Computed values

[HISS+SOC] ScTaO4 [P2/m], sheet, 1 layer: calculated band gap = 6.0 eV
[DFT-HSE06] Li2O [#136]: calculated band gap = 5.2 eV; vs experiment: Li2O (Fm-3m): optical gap = 6.6 eV (optical absorption)